DFT results

With DFT-HSE06, we obtain for orthorhombic Ti2PdSi2 (#71) a calculated band gap of 0.0 eV.

Calculations on tetragonal CsRbAg2S2 (#99) with DFT-HSE06 yield a density of 5.027 g/cm³, a mean distance to the nearest neighbour of 2.944 Å, a lattice constant a of 4.509 Å, a lattice constant c of 8.096 Å and a mean distance from the Ag site to its 4 nearest neighbours of 2.723 Å.

In experiments on IBr (orthorhombic, Cmc21), the density is 4.416 g/cm³ (279 K). Calculations on monoclinic IBr (#14) with rVV10 yield a lattice constant a of 12.09 Å, a lattice constant b of 4.368 Å, a lattice constant c of 12.78 Å, a density of 4.701 g/cm³, a mean distance to the nearest neighbour of 2.688 Å and a β of the conventional cell of 120.0 °.

Calculations on trigonal TiSn3S5Se3 (#156) with rVV10 yield a shear modulus (Hill average) of 18.95 GPa, a Young's modulus (Hill average) of 48.38 GPa, an elastic constant C11 of 109.0 GPa, an elastic constant C12 of 31.63 GPa and an elastic constant C13 of 14.79 GPa.

Calculations on monoclinic Ca2Ti2SnSiO10 (#5) with r2SCAN+D3(BJ) yield a calculated smallest direct gap of 3.203 eV.

With PBE0-1/3, we obtain for orthorhombic Sr2PtO4 (#65) (at the lattice parameters of Ca2PtO4) a calculated band gap of 4.1 eV.

Calculations on rhombohedral Ti4Pt (#166) with rev-vdW-DF2 yield a density of states within about 0.2 eV of the Fermi level of 1.383 states/eV per atom.

Calculations on hexagonal LiHf4InC2 (#187) with SCAN+rVV10 yield a density of states within about 0.2 eV of the Fermi level of 0.502 states/eV per atom.

With DFT-r2SCAN, we obtain for Zn4Se3S (P-43m) an energy of mixing from ZnS and ZnSe in the F-43m structure of 7.103 meV/atom.

Calculations on MgPdO3 (R-3) with DD-r2SCANH yield a calculated smallest direct gap of 3.312 eV.

Calculations on tetragonal ScAgCr2O8 (#119) (under 7.5 GPa pressure) with DFT-PBEsol yield a volume of 11 Å³/atom.

Calculations on trigonal In2Al4P3Sb3 (#156) with DFT-r2SCAN yield an energy of formation of -0.4 eV/atom.

With HISS, we obtain for orthorhombic Ta2VB4 (#71) a calculated band gap of 0.0 eV.

With PET-OMat-S (machine-learned potential), we obtain for KNaZnTe2 (I-4m2) (remark: without LO-TO splitting) a top optical phonon of 226 cm-1.

With DFT-r2SCAN, we obtain for YAlO3 perovskite (under 3 GPa pressure) (remark: without LO-TO splitting) a top optical phonon of 754 cm-1.

Calculations on trigonal Ti3WC2As2 (#156) with DFT-PBEsol yield a calculated band gap of 0.0 eV.

Calculations on trigonal Ba2BO3Cl (#164) with HISS+SOC yield a shear modulus (Hill average) of 24.36 GPa, a Young's modulus (Hill average) of 63.56 GPa, an elastic constant C11 of 112.9 GPa, an elastic constant C12 of 46.59 GPa, an elastic constant C13 of 27.89 GPa and an elastic constant C33 of 74.56 GPa.

Calculations on Sr3CaSe8 (P2) with DFT-HSE06 yield an energy of formation of -1.4 eV/atom.

With AM05, we obtain for tetragonal TaNb2Mo3 (#123) a volume of 16 Å³/atom.

With DFT-HSE06, we obtain for tetragonal V5Mo2 (#139) (at the lattice parameters of Ta5Mo2) (remark: without LO-TO splitting) a top optical phonon of 204 cm-1.

With HSEsol, we obtain for CaC2-type BaO2 (under biaxial strain of -3% in the (110) plane) a calculated band gap of 3.6 eV.

With SCAN, we obtain for Ti4V2C3 (P31m) a volume of 12 Å³/atom.

With RS-DDH, we obtain for rhombohedral Cs2Rb2BeAsP (#160) a calculated band gap of 2.0 eV.

In experiments on Hf3N4 (I-43d), the volume is 10.75 Å³/atom (diffraction). With DFT-PBEsol, we obtain for spinel Hf3N4 a volume of 13 Å³/atom.